First-principles data

Crystal & Symmetry & Case & Method & Remark & Result & experiment \\
\hline
Hf$_4$MgN$_5$ & Immm & - & rev-vdW-DF2 & doubtful: it includes the strain energy of another functional's geometry & E$_{form}$ -1.93 eV atom⁻¹ & - \\
YBO2Se & Cmc21 & +2.4% uniaxial strain along [010] & HSE06 & - & longest O bond length in the first coordination shell 1.387 Å; mean transverse strain ε$_{trans}$ -0.393 % & - \\
Al$_6$Nb & C2/m & [001] axis strained by +1.6%, remaining dimensions unchanged & r2SCAN+SOC & - & density of states N(E) averaged over approximately E$_F$ ± 0.2 eV 0.452 states/eV per atom & - \\
GaFe$_2$AgTe$_4$ & Aem2 & - & r²SCAN & not the ground state; doubtful: it includes the strain energy of another functional's geometry & energy relative to the I-42m ordering 0.326 meV/atom & - \\
Nb$_2$BaSrO$_6$ & P4/mmm & - & SevenNet-l3i5 (machine-learned potential) & - & E$_{form}$ -2.76 eV atom⁻¹ & - \\
Nb$_2$CoCa$_3$O$_9$ & P-3m1 & - & PBEsol & - & volume 12.1 Å^3/atom & - \\
ZnCo$_2$Fe & Fm-3m & - & SevenNet-0 (machine-learned potential) & - & volume 11.7 Å^3/atom & - \\
Al$_2$SiO$_5$ & Pnnm & at 8 GPa & rigid-ion Morse (force field) & - & volume 10.0 Å^3/atom & Al2SiO5 (Pnnm) at ambient pressure: volume 10.70 Å³/atom (298 K, diffraction) \\
Zr2IrNi & Amm2 & - & PET-OMat-S (machine-learned potential) & - & Hill-averaged shear modulus G$_H$ 38.62 GPa; Hill Young's modulus E$_H$ 107.0 GPa; polycrystalline Poisson's ratio ν (Hill average) 0.385; v$_L$ (polycrystal) 4.521 km/s; transverse acoustic velocity v$_T$ in polycrystalline form 1.955 km/s; Debye temperature from elastic constants 251.8 K & - \\
In6AlAsP2Sb4 & Cm & - & PET-MAD-S 1.6 (machine-learned potential) & - & E$_{form}$ -0.28 eV atom⁻¹ & - \\
HfTi2Ga4 & Immm & - & PBEsol & - & E$_{form}$ -0.46 eV atom⁻¹ & - \\
BiCu$_2$Mg$_2$Sb & P-4m2 & - & PBEsol & - & bulk modulus B$_0$ 69 GPa & - \\
TaRu2In & Fm-3m & +6.75% shear strain between [110] and [001] & HSE06 & doubtful: the average over energy may be far from the value at the Fermi level itself, and can even change the other way & density of states N(E) averaged over approximately E$_F$ ± 0.2 eV 0.033 states/eV per atom & - \\
TaSe$_5$ & Cmcm & ε$_{biax}$ = -0.5% in the (100) plane & rVV10 & - & density of states N(E) averaged over approximately E$_F$ ± 0.4 eV 0.409 states/eV per atom; strain energy 0.237 meV/atom; average in-plane stress (σ$_{xx}$ + σ$_{yy}$)/2 (tensile > 0) -0.315 GPa & - \\
vanadium monoxide & P6$_3$mc & - & RPA@r2SCAN & - & relative energy E$_{rel}$ (reference: R-3m structure) 75.11 meV/atom & - \\
Au$_3$Li$_2$La & P4/mmm & - & MS-B86bl & - & volume 18.8 Å^3/atom & - \\